Calculated properties

Ta$_2$CrC$_3$ [Immm] (-1% isotropic strain within the (001) plane) was studied in MACE-MPA-0 (machine-learned potential), where its energy difference ΔE with respect to the unstrained lattice equals 3.491 meV atom⁻¹ and its ⟨σ$_∥$⟩ (tension positive) equals -5.464 GPa. When PbSb2O6 (P-31m) is measured, the optical gap is 3.54 eV (taking the edge as indirect, at an unstated temperature, by diffuse reflectance, on a powder). PbSb$_2$O$_6$ [P$\bar{3}$1m] was studied in HSE06@PBE, where its calculated E$_{gap}$ equals 3.26 eV.